First-principles data

[GGA-PBE] La₂S₂Te in P3̄m1, using the Nd₂S₂Te cell parameters: average nearest-neighbor distance = 2.898 angstrom, mean distance between the lanthanum site and the 4 closest atoms = 2.806 angstrom
[PBE+D3(BJ)] LiOH in P4/nmm, +2% biaxial strain in (001), no Poisson relaxation (remark: without LO-TO splitting): highest Γ-point phonon frequency = 3773 cm⁻¹; vs experimental value: unstrained LiOH (P4/nmm): highest zone-centre phonon 3678 cm⁻¹ (powder, infrared absorption)
[PBE+D3(BJ)] WTaS3Te in P3m1: DOS near EF (about ±0.2 eV) = 0.543 states/eV per atom
[DFT-LDA] In₃Al₃PSb₅ in P3m1: ρ_calc = 4.974 g/cc, average nearest-neighbor distance = 2.647 angstrom, cell parameter a = 4.370 angstrom, unit-cell parameter c = 21.50 angstrom, mean distance between the indium site and the 4 closest atoms = 2.728 angstrom